crystal & space group & case & expt. & method & remark & result \\
\hline
(0 1 0) Ge₉C surface & Cm, monoclinic & 3.9 Å thick & - & DFT (PBEsol) & - & work function 4.52 eV \\
MgV₂O₅ & Cmcm, orthorhombic & Cd(V) center, with 12.5% cadmium & - & hybrid DFT (HSE06) & doubtful & theoretical largest energy gap near the Fermi level 1.420 eV \\
IrPt₃Si₄ & Pm, monoclinic & - & - & PET-OMat-S (machine-learned potential) & - & formation enthalpy -0.70 eV/atom \\
La₂FeCoGe₄ & Pm, monoclinic & - & - & DFT (r2SCAN) & - & magnetic moment 0.22 μ_B/atom \\
Pt₄CuGa & C2/m, monoclinic & - & - & hybrid DFT (HSE06) & doubtful: it includes the strain energy of another functional's geometry & formation enthalpy -0.44 eV/atom \\
InSb3Se2Te4 & Pm & - & - & PET-OMAD-S+D3(BJ) (machine-learned potential) & - & compression modulus 50 GPa \\
(1 0 0) LaPdAgSn₂ surface & P4/nmm, tetragonal & 4.6 Å thick & - & hybrid DFT (HSE06) & doubtful: it includes the strain energy of another functional's geometry & surface energy γ 0.97 J/m2 \\
Hg₂Zn₄S₅Se & P3m1, trigonal & - & - & r2SCANh & - & theoretical largest energy gap near the Fermi level 1.660 eV; theoretical energy of the lowest unoccupied state relative to the highest occupied state 1.660 eV \\
Bi3SbSTe5 & Cm & - & - & rVV10 & - & length of lattice vector a 7.624 Å; cell length b 4.402 Å; lattice parameter c 20.36 Å \\
(1 1 0) Ti₄IrCu surface & P4/mmm, tetragonal & 6.4 Å thick & - & SevenNet-l3i5 (machine-learned potential) & - & surface energy γ 1.60 J/m2 \\
Ruddlesden-Popper Ba2ZrO4 & I4/mmm & (100) surface, 8.3 Å film & - & PET-OMAD-S (machine-learned potential) & - & surface energy γ 0.88 J/m2 \\
(112̄0) CuBiS₂ surface & R3̄m, rhombohedral & 8.3 Å thick & bulk CuBiS2 (Pnma): band gap 1.65 eV & HLE16 & - & theoretical bandgap 2.30 eV \\
PbMn₂Br₆ & C2/m, monoclinic & 2D slab, 1L nanosheet & - & r2SCAN+D3(BJ) & doubtful & hole effective mass (harmonic mean over directions) 0.894 m_0 \\
TaPdZn₂ & P4/mmm, tetragonal & Pd(Ta)⁰ center, 32 atoms per supercell & - & DFT (r2SCAN) & - & density of electronic states g(E) within roughly 0.4 eV on either side of the Fermi level 0.448 states/eV per atom \\
Fe5Si3 & P63/mcm & Be substituting for Si, 1 in 12 & - & DFT (r2SCAN) & - & density of electronic states g(E) within roughly 0.4 eV on either side of the Fermi level 0.662 states/eV per atom; DOS spin polarization near EF -59.69 %; total spin moment ms of the cell 39.07 μB; highest spin moment of any atom 2.775 μB \\
ZrGe & Pnma & (110) surface, 6.8 Å film & - & DFT (PBEsol) & - & work function 3.71 eV \\
HfZr₄Zn₅ & P4/mmm, tetragonal & - & - & PET-OMat-S (machine-learned potential) & - & volume per atom 18.5 Å^3/atom \\
Sc₄Ga₂O & I4/mmm, tetragonal & - & - & SevenNet-l3i5 (machine-learned potential) & - & formation enthalpy -1.22 eV/atom \\
La4Zn3Si5 & P-6m2 & - & - & r2SCAN+SOC & - & density of electronic states g(E) within roughly 0.4 eV on either side of the Fermi level 0.433 states/eV per atom \\
In₇GaTe₃Se₅ & P3m1, trigonal & - & - & HSE06+D3(BJ) & - & theoretical largest energy gap near the Fermi level 0.676 eV; theoretical energy of the lowest unoccupied state relative to the highest occupied state 0.676 eV \\
HfNbPt14 & Cmmm & - & - & PET-MAD-S 1.6 (machine-learned potential) & - & compression modulus 219 GPa \\
(1 1 0) Y₅RhPd₄ surface & P4/mmm, tetragonal & 9.8 Å thick & - & MS-B86bl & - & density of electronic states g(E) within roughly 0.2 eV on either side of the Fermi level 0.611 states/eV per atom \\
HfFe₅ & F4̄3m, cubic & Ni(Fe) center (16-fold site), 1 in every 20 substituted & - & DFT (PBEsol) & - & density of electronic states g(E) within roughly 0.4 eV on either side of the Fermi level 0.996 states/eV per atom; DOS spin polarization near EF -22.76 %; total spin moment ms of the cell 36.52 μB; highest spin moment of any atom 2.822 μB \\
ZnSiO₃ (zinc metasilicate) & Amm2, orthorhombic & - & ZnSiO3 (C2/c): volume 11.05 Å³/atom (diffraction) & DFT (PBEsol) & - & volume per atom 13.1 Å^3/atom \\